When Bi9Sb4As3 [R3m] is calculated with r2SCAN+rVV10, the calculated density is 8.51 g/cm3, the E_coh is 2.71 eV/atom and the DOS at the Fermi level is 0.037 per eV per atom. When CuTeSe [P3m1] is calculated with r2SCAN, the degree of current spin polarization (negative when minority-spin dominated) is 0.00 %, the minimum plasma frequency over all directions is 6.82 eV, the largest principal value of the plasma frequency tensor is 8.07 eV, the resistivity × mean free path (ρλ) is 9.1 10⁻¹⁶ Ω m², the resistivity–mean free path product along the most favorable axis is 7.7 10⁻¹⁶ Ω m² and the ρλ along the worst axis is 10.0 10⁻¹⁶ Ω m². When BaAlSi [P4/nmm] (NM calculation) is calculated with rev-vdW-DF2, the calculated density is 4.10 g/cm3 and the DOS at the Fermi level is 0.824 per eV per atom. When YNiZnSi2 [P4/nmm] is calculated with r2SCAN, the net magnetic moment μ is 0.0 Bohr magnetons per atom. When Rb2NaBiF6 [C2/m] is calculated with r2SCAN, the volume per atom is 18 Å^3/atom. Experimentally, Rb2NaBiF6 (Fm-3m) has a volume of 18.24 Å³/atom (diffraction). We ran r2SCAN+rVV10, with independent particles on PaOs3B [P-6m2] and found that its imaginary refractive index k of the film at 365 nm is 3.18 and its film refractive index at 365 nm is 2.97. When PbGd2S4 [I-42d] is calculated with HSE06, the E_f is -1.7 eV/atom. We ran r2SCAN on ScOF (scandium oxide fluoride) [P21/m] and found that its modulus of rigidity is 65 GPa and its Young's modulus E is 168 GPa. We ran r2SCAN on HfTiSnO6 [P42nm] and found that its volume per atom is 12 Å^3/atom. When rhombohedral potassium niobium oxide is calculated with r2SCAN, the computed Eg is 2.7 eV. When MgZn2S3 [Imm2] (temperature: 300) is calculated with r2SCAN+rVV10, the r2SCAN BTE lattice thermal conductivity along c at 300 K is 17.25 W/mK. When Tm2GaSi3 [Imm2] is calculated with r2SCAN (remark: 4f moments left out), the net magnetic moment μ is 0.0 Bohr magnetons per atom.